| crystal | space group | system | functional | remark | result | observed |
|---|---|---|---|---|---|---|
| BaCu2SiTe4 | I222 | - | DFT (LDA) | doubtful: the gap is so narrow that the bands may be crossed or inverted | calculated energy band gap 0.0 eV | - |
| Ni3RuLa4 | Pmm2 | - | DFT-PBEsol | - | K_0 66 GPa | - |
| Ca3MgGe6 | Pm | - | DFT-r2SCAN | - | average volume per atom 27 Å^3/atom | - |
| GaZnMn4C2 | P-6m2 | - | DFT (LDA) | - | net magnetic moment μ 0.9 μ_B/atom | - |
| molybdenum triboride | R-3m | - | DFT-PBEsol | - | formation enthalpy -0.3 eV/atom | - |
| Te | Pm-3m | - | DFT-PBEsol | - | lattice parameter along the a axis 3.151 Å; theoretical density 6.774 g/cc; average distance from each atom to its closest neighbor 3.151 Å | Te (trigonal, P3121): density = 6.2 g/cm³ |
| Zr3HfP4 | P-3m1 | - | DFT-r2SCAN | - | lattice parameter along the a axis 3.696 Å; c-axis lattice parameter 25.01 Å; theoretical density 6.465 g/cc; average distance from each atom to its closest neighbor 2.610 Å | - |
| XeC2O4F2 | C2/m | pressure: 1 GPa | RS-DDH | - | calculated lowest direct bandgap 7.101 eV | - |
| Sc5SeS4 | Immm | - | DFT (LDA) | - | calculated energy band gap 0.0 eV | - |
| Mn2BaPSb | I4mm | magnetic moments reversed on every other (001) plane | DFT-PBEsol | - | DOS near E_F (about ±0.4 eV) 0.726 states/eV per atom; maximum local spin moment 1.778 μB; total energy relative to the ferromagnetically initialized calculation 1.90 meV per Mn atom | - |
| W6PtRh | P4/mmm | at 4.5 GPa | DFT-r2SCAN | - | lattice parameter along the a axis 3.944 Å; c-axis lattice parameter 7.885 Å; theoretical density 18.97 g/cc; average distance from each atom to its closest neighbor 2.781 Å; shortest Pt nearest-neighbour distance 2.788 Å; distance from Pt to its farthest first-shell neighbor 2.798 Å | - |
| ZnCuCoSr | R3m | - | MACE-MPA-0 (machine-learned potential) | - | wavenumber of the lowest-lying optical phonon at the Brillouin zone centre (negative if imaginary) 67.56 cm-1 | - |
| rutile TaO2 | P42/mnm | - | DFT-PBEsol | - | average volume per atom 12 Å^3/atom | TaO2 (I41/a): volume = 11.31 Å³/atom (diffraction) |
| Cd6SnSSe6 | R3m | - | DFT-r2SCAN | - | average volume per atom 23 Å^3/atom | - |
| Mo3TiS6Te2 | P3m1 | - | rev-vdW-DF2 | - | DOS near E_F (about ±0.4 eV) 0.245 states/eV per atom | - |
| Ag4Al3 | I4mm | - | DFT-PBEsol | - | formation enthalpy 0.0 eV/atom | - |